{"compound": "GeSi₂N₄", "space_group": "P2₁/m, no. 11", "system": "+1.6% biaxial strain in the (001) plane, other dimensions held", "method": "GFN1-xTB (tight binding)", "hole eff. mass (directional harmonic avg.) [m_0]": 2.059, "E_strained − E_unstrained [meV atom⁻¹]": 7.187, "mean in-plane stress (negative in compression) [GPa]": 5.913}
{"compound": "PbZnSe₂", "space_group": "R3̄m, no. 166", "system": "at 1 GPa", "method": "LDA", "calculated energy gap [eV]": 0.00}
{"compound": "yttrium orthoaluminate", "space_group": "R3̄c, no. 167", "system": "+3% biaxial strain in the (0001) plane, other dimensions held", "method": "PBE", "E_strained − E_unstrained [meV atom⁻¹]": 27.23, "mean in-plane stress (negative in compression) [GPa]": 13.57}
{"compound": "Bi₃SbTe₆", "system": "2D sheet, +3.2% biaxial strain in its plane", "method": "PET-OMat-S (machine-learned potential)", "E_strained − E_unstrained [meV atom⁻¹]": 12.91, "average in-plane stress σ_2D (+ tensile, − compressive) [N/m]": 1.814}
{"compound": "Ba₄TiSnO₈", "space_group": "C2/m, no. 12", "method": "rigid-ion Morse (force field)", "cell volume per atom [A^3/atom]": 15.8}
{"compound": "Cd4Hg2SeTe5", "space_group": "P3m1", "system": "-2.4% biaxial strain in the (0001) plane", "method": "MACE-MPA-0 (machine-learned potential)", "E_strained − E_unstrained [meV atom⁻¹]": 8.885, "mean in-plane stress (negative in compression) [GPa]": -1.699}
{"compound": "FePtPdNi", "space_group": "Pmmm, no. 47", "method": "LDA", "cell volume per atom [A^3/atom]": 12.7}
{"compound": "ordered Ga₀.₅Al₀.₅As₀.₅Sb₀.₅", "space_group": "P3m1, no. 156", "method": "PBEsol", "calculated energy gap [eV]": 0.28}
{"compound": "In3AlP2N2", "space_group": "Amm2", "method": "PBEsol+D3", "remark": "doubtful: it includes the strain energy of another functional's geometry", "formation energy [eV/atom]": -0.14}
{"compound": "cadmium tin nitride", "space_group": "P3m1, no. 156", "method": "SevenNet-l3i5 (machine-learned potential)", "elastic tensor component C44 [GPa]": 29.57, "Hill-averaged Poisson ratio": 0.356, "longitudinal sound speed in the polycrystalline material [km/s]": 4.895, "S-wave velocity of the polycrystalline material [km/s]": 2.315, "θ_D from elastic constants [K]": 305.0}
{"compound": "Cs2LiBiBr6", "space_group": "Fm-3m", "system": "+1% uniaxial strain along [111], other dimensions held", "method": "PBE0@PBE", "calculated energy gap [eV]": 4.38}
{"compound": "YScAl₄N₆", "space_group": "Cm, no. 8", "system": "on the lattice of YScGa4N6", "method": "rev-vdW-DF2", "calculated minimum direct energy gap [eV]": 2.784}
{"compound": "ordered Mg₀.₅Zn₀.₅O", "space_group": "R3̄m, no. 166", "system": "+1.2% biaxial strain in the (0001) plane", "method": "PBEsol", "cell length a [angstrom]": 3.043, "lattice constant c [angstrom]": 14.51, "ρ [g cm⁻³]": 5.209, "⟨d_NN⟩ [angstrom]": 2.124, "minimum first-shell distance around Zn [angstrom]": 2.151, "longest Zn–X distance (X = first-shell neighbor) [angstrom]": 2.151}
{"compound": "SnGePb6", "space_group": "P-42m", "system": "+1.5% biaxial strain in the (001) plane, other dimensions held", "method": "PET-MAD-S 1.6 (machine-learned potential)", "E_strained − E_unstrained [meV atom⁻¹]": 4.002, "mean in-plane stress (negative in compression) [GPa]": 1.080}
{"compound": "ordered Sc₀.₇₅Al₀.₂₅N", "space_group": "C2/m, no. 12", "system": "+4.5% shear strain between [100] and [010]", "method": "MACE-MPA-0 (machine-learned potential)", "min. optical phonon freq. at Γ (imag. as negative) [cm⁻¹]": 166.5}
{"compound": "ordered PbHf₀.₅Zr₀.₅O₃", "space_group": "P4mm, no. 99", "system": "+1.6% biaxial strain in the (110) plane, other dimensions held", "method": "SevenNet-l3i5+D3(BJ) (machine-learned potential)", "E_strained − E_unstrained [meV atom⁻¹]": 6.865, "mean in-plane stress (negative in compression) [GPa]": 4.455}
{"compound": "beta-WB", "space_group": "Cmcm", "system": "at 5 GPa", "measured": "WB (I41/amd) at ambient pressure: volume = 10.27 Å³/atom (diffraction)", "method": "PET-MAD-S 1.6 (machine-learned potential)", "cell volume per atom [A^3/atom]": 10.2}
{"compound": "NaTaS₃", "space_group": "R3c, no. 161", "method": "PET-OMAD-S+D3(BJ) (machine-learned potential)", "remark": "without LO-TO splitting", "highest optical phonon frequency at Γ [cm⁻¹]": 483}
{"compound": "HfMoN₂", "space_group": "P6̄m2, no. 187", "method": "PBEsol", "cell volume per atom [A^3/atom]": 10.7}
{"compound": "wurtzite magnesium oxide", "system": "+4.5% shear strain between [11-20] and [1-100]", "measured": "unstrained MgO (rocksalt, Fm-3m): band gap = 7.5 eV (approximate value)", "method": "GW (G₀W₀@PBEsol)", "calculated energy gap [eV]": 5.71}
{"compound": "Zr3NbN4", "space_group": "P-6m2", "method": "RPBE", "electronic DOS in a window of about ±0.2 eV centered on the Fermi energy [states/eV per atom]": 0.383}
{"compound": "Ag₆SiMoO₈", "space_group": "R3, no. 146", "method": "PBE", "G_VRH [GPa]": 10.97, "E_VRH [GPa]": 30.40, "elastic tensor component C11 [GPa]": 52.85, "elastic tensor component C12 [GPa]": 29.97, "elastic tensor component C13 [GPa]": 47.66}
{"compound": "NiHfF₆", "space_group": "Fm3̄m, no. 225", "method": "PBE", "net magnetic moment μ [μB/atom]": 0.25}
{"compound": "Ga₃B₂N₅", "space_group": "I4̄m2, no. 119", "system": "+4.5% shear strain between [001] and [110]", "method": "LAK", "effective mass of electrons [m_0]": 0.33}